{"formula": "Cu2MgSiSTe3", "sg": "#8", "xc": "mBEEF", "remark": "doubtful", "electron effective mass [m_e]": 0.20}
{"formula": "Nb2NiSi2", "sg": "P4/mbm", "xc": "r²SCAN", "volume [Å³/atom]": 14.3}
{"formula": "Cu3Ni4", "sg": "#146", "xc": "r²SCAN", "magnetic moment [μB/atom]": 0.29}
{"formula": "RhNi3", "sg": "#221", "xc": "GGA-PBEsol", "magnetic moment [μB/atom]": 0.64}
{"formula": "Ga4Se3S", "sg": "#8", "xc": "r2SCAN+D3(BJ)", "remark": "without LO-TO splitting", "highest zone-center phonon [cm-1]": 329, "experiment": "Ga4Se3S (alloy, P-6m2): highest zone-centre phonon 324.9 cm⁻¹ (300 K, Raman scattering)"}
{"formula": "Cu3ScAl2O6", "sg": "C2/m", "xc": "r²SCAN", "electron effective mass [m_e]": 0.70}
{"formula": "Cu2MgGeSe4", "sg": "#121", "case": "-3% uniaxial deformation along [001]", "xc": "GGA-PBEsol", "remark": "without LO-TO splitting", "highest zone-center phonon [cm-1]": 278}
{"formula": "Mg3NbSbO8", "sg": "R3m", "xc": "HSE", "remark": "doubtful", "hole mass (harmonic mean over directions) [m_e]": 1.484}
{"formula": "W5NbRh2", "sg": "P-4m2", "xc": "PET-OMAD-S (machine-learned potential)", "lowest optical phonon at the zone centre (negative if imaginary) [cm⁻¹]": 78.75}
{"formula": "ZnMg3Se4", "sg": "#166", "xc": "GW (G₀W₀@r2SCAN)", "theoretical smallest direct gap [eV]": 2.506}
{"formula": "VNbMgO2F8", "sg": "#8", "xc": "MACE-MPA-0+D3(BJ) (machine-learned potential)", "remark": "doubtful: it relaxed to a cell whose proportions differ from the given one's by over 8%; without LO-TO splitting", "highest zone-center phonon [cm-1]": 1062}
{"formula": "AlIn3P2Sb2", "sg": "#25", "xc": "optPBE-vdW", "lowest optical phonon at the zone centre (negative if imaginary) [cm⁻¹]": 29.01}
{"formula": "TiNbMo4", "sg": "P-3m1", "xc": "GGA-PBEsol", "elastic constant C33 [GPa]": 293.9, "elastic constant C44 [GPa]": 100.5, "Poisson's ratio (Hill average)": 0.345, "longitudinal speed of sound in a polycrystal [km/s]": 6.053, "transverse speed of sound in a polycrystal [km/s]": 2.942, "elastic Debye temperature [K]": 394.0}
{"formula": "Cd6S5Te", "sg": "#8", "xc": "vdW-DF", "remark": "doubtful: it includes the strain energy of another functional's geometry", "formation energy [eV/atom]": -0.70}
{"formula": "WTa2SiC4", "sg": "#156", "xc": "MACE-MPA-0 (machine-learned potential)", "volume [Å³/atom]": 12.8}
{"formula": "SrZn2F6", "sg": "P-31m", "case": "-2% uniaxial strain along [1-100]", "xc": "DD-RSH-CAM", "theoretical band gap [eV]": 11.71}